First-principles data

cubic ReSTe (F-43m, #216); GGA-PBE; average volume per atom: 21.9 A^3/atom [experiment: volume 21.19 Å³/atom (diffraction)]
triclinic La4LuO12Sc3 (P-1, #2), uniaxial strain ε = +2% along [001]; r²SCAN; average volume per atom: 13.8 A^3/atom
monoclinic MoPt5 (Cm, #8); PET-OMat-S (machine-learned potential); average volume per atom: 15.6 A^3/atom
monoclinic C4Nb2TaTi (P2/m, #10), -1.2% equibiaxial strain in (100); GGA-PBE; average volume per atom: 10.8 A^3/atom
tetragonal BaGeMn (P4/nmm, #129), -2.4% equibiaxial strain in (001); CHGNet 0.3.0 (machine-learned potential); average volume per atom: 30.0 A^3/atom [experiment: unstrained BaGeMn (P4/nmm): volume 26.73 Å³/atom (diffraction)]
trigonal Hg3S2Te (P3m1, #156); SevenNet-0 (machine-learned potential); average volume per atom: 30.2 A^3/atom
monoclinic Ge7Se6Te (C2/m, #12); LDA; average volume per atom: 21.6 A^3/atom
TaRuCN (R3m); SevenNet-l3i5 (machine-learned potential); average volume per atom: 12.3 A^3/atom
rhombohedral GeSi4 (R3m, #160); PET-OMAD-S (machine-learned potential); average volume per atom: 20.5 A^3/atom
rhombohedral CoTe2Zn (R3m, #160); MACE-MPA-0 (machine-learned potential); average volume per atom: 26.6 A^3/atom
cubic MoNiO6Pb2 (Fm-3m, #225); PET-OMat-S (machine-learned potential); average volume per atom: 12.8 A^3/atom
cubic PbTiO3 (Pm-3m); GGA-PBEsol; average volume per atom: 12.1 A^3/atom [experiment: PbTiO3 (P4mm): volume 12.63 Å³/atom (diffraction)]
rhombohedral In2SeTe (R3m, #160); MACE-MPA-0+D3(BJ) (machine-learned potential); average volume per atom: 32.6 A^3/atom
hexagonal BC2V (P63mc, #186); PET-OMat-S (machine-learned potential); average volume per atom: 9.1 A^3/atom
hexagonal Hf3N8Si3 (P-6, #174); r²SCAN; average volume per atom: 13.4 A^3/atom
orthorhombic O4TaV (Cmmm, #65), uniaxial strain ε = -1.2% along [001]; PET-OMat-S (machine-learned potential); average volume per atom: 11.5 A^3/atom
orthorhombic strontium hafnate (SrHfO3) (Imma, #74); GGA-PBE; average volume per atom: 14.0 A^3/atom
rhombohedral Li2NbS6Sb (R-3, #148); GGA-PBEsol; average volume per atom: 19.3 A^3/atom
rhombohedral AsGaInP (R3m, #160); MACE-MPA-0 (machine-learned potential); average volume per atom: 25.2 A^3/atom
Ag5Cl4Br (I4/mmm); PET-OMat-S (machine-learned potential); average volume per atom: 22.6 A^3/atom
trigonal AsB3NSb (P3m1, #156); GGA-PBEsol; average volume per atom: 12.6 A^3/atom
monoclinic S7SeW4 (Pm, #6), -0.8% equibiaxial strain in (001); MACE-MPA-0+D3(BJ) (machine-learned potential); average volume per atom: 17.9 A^3/atom
GeSi2C2Sn (Imm2); GGA-PBEsol; average volume per atom: 14.8 A^3/atom
trigonal B2I8Mg (P-3m1, #164); SevenNet-l3i5+D3(BJ) (machine-learned potential); average volume per atom: 38.7 A^3/atom